DFT results

GdLaO3 (space group P3m1), (11-20) facet, thickness t = 3.8 Å; PBEsol; largest spin moment on one atom 6.768 μB
NiCuO4 (space group Imma); PBE; largest spin moment on one atom 0.323 μB
LiBiCl2Br2 (space group Cmmm), neutral Li vacancy, 24-atom cell; revPBE+D3(BJ); largest spin moment on one atom 0.134 μB
grattarolaite (Fe3PO7); PBE+U (remark: not the ground state); largest spin moment on one atom 4.280 μB [expt.: ordered moment 4.3 μB (rhombohedral, non-centrosymmetric, powder, for Fe)]